Calculated properties

compound  symmetry  case  measured  functional  remark  result
bromellite (BeO)  -  at 5 GPa  BeO (P63mc) at ambient pressure: volume = 6.90 Å³/atom (diffraction)  PET-OMat-S (machine-learned potential)  -  volume 6.9 Å³/atom
WMoCuAl₅  P4/mmm  -  -  DFT-PBEsol  doubtful  phonon-limited resistivity at 300 K 24.1 μΩ cm
GaSb  -  -1.2% biaxial strain in the (001) plane  unstrained GaSb (F-43m): shear modulus = 34.2 GPa (isotropic average of measured elastic constants), longitudinal speed of sound = 4.3 km/s; unstrained GaSb (cubic, F-43m): Young's modulus = 76 GPa (298 K); unstrained GaSb (zincblende, F-43m): Poisson's ratio = 0.31  DFT-PBEsol  -  shear modulus (Hill average) 31.13 GPa; Young's modulus (Hill average) 78.61 GPa; energy relative to the unstrained cell 2.312 meV/atom; mean in-plane stress, positive in tension -1.041 GPa; Poisson's ratio (Hill average) 0.263; longitudinal speed of sound in a polycrystal 4.136 km/s
SeZn  -  -0.75% biaxial strain in the (001) plane  unstrained SeZn (F-43m): band gap = 2.7 eV (bulk)  HSE06@PBE  -  theoretical smallest direct gap 2.378 eV
rock-salt BaTe  Fm-3m  +1% biaxial strain in the (001) plane  unstrained BaTe (Fm-3m): volume = 42.62 Å³/atom (diffraction)  MACE-MPA-0 (machine-learned potential)  -  volume 45.2 Å³/atom
AlAs  -  +1% uniaxial strain along [001]  unstrained AlAs (F-43m): band gap = 2.16 eV  GW (G0W0 from PBE)  -  theoretical band gap 1.98 eV
B$_2$NP  #115  -1% biaxial strain in the (001) plane  -  DFT (LDA)  doubtful  mean electron effective mass 0.32 m_e
zinc-blende OZn  -  -  OZn (P63mc): shear modulus = 46 GPa (polycrystal, 298 K), Young's modulus = 123.5 GPa (polycrystal, 298 K); OZn (hexagonal, point group 6mm, P63mc): longitudinal speed of sound = 6400 m/s (single crystal, extensional mode); OZn (wurtzite, P63mc): Poisson's ratio = 0.35 (Voigt average from measured single-crystal stiffnesses)  DFT-PBEsol  -  shear modulus (Hill average) 39.54 GPa; Young's modulus (Hill average) 108.8 GPa; energy relative to the rocksalt structure -103.4 meV/atom; Poisson's ratio (Hill average) 0.375; longitudinal speed of sound in a polycrystal 5.889 km/s
α-Mg  -  -  a = 3.202, c = 5.208 Å (hcp, powder, 300 K, energy-dispersive synchrotron XRD), density = 1.74 g/cm³ (cast)  DFT-PBEsol  -  lattice constant a 3.169 Å; lattice constant c 5.172 Å; density 1.795 g/cm³; mean distance to the nearest neighbour 3.168 Å; shortest distance from Mg to its first shell of neighbours 3.168 Å; longest distance from Mg to its first shell of neighbours 3.169 Å
MoRuTaW  #216  -  -  MACE-MPA-0 (machine-learned potential)  -  volume 15.9 Å³/atom
AlRuTi$_2$  #123  on the lattice of Ti2RuCu  -  DFT-PBEsol  -  mean distance to the nearest neighbour 2.612 Å; mean distance from the Al site to its 8 nearest neighbours 2.674 Å
Be$_7$Mg  #187  -  -  DFT-PBE  -  highest zone-centre vibration of the computed cell 605.2 cm⁻¹
ordered Ge$_{0.5}$Si$_{0.5}$C  #160  +2.4% biaxial strain in the (0001) plane  -  SCAN  -  hole mass (harmonic mean over directions) 0.351 m_e; energy relative to the unstrained cell 19.45 meV/atom; mean in-plane stress, positive in tension 11.18 GPa
ε-NTi$_2$  -  +2.4% uniaxial strain along [110]  -  CHGNet 0.3.0 (machine-learned potential)  -  energy relative to the unstrained cell 4.313 meV/atom; uniaxial stress, positive in tension 4.492 GPa
rock-salt BrK  -  -  volume = 35.94 Å³/atom (diffraction)  DFT-PBEsol  -  volume 35.2 Å³/atom
rock-salt BaSe  Fm-3m  -2% biaxial strain in the (001) plane  unstrained BaSe (NaCl structure, Fm-3m): smallest direct gap = 3.66 eV (2 K, at X)  GW (G0W0 from PBE)  -  theoretical smallest direct gap 3.175 eV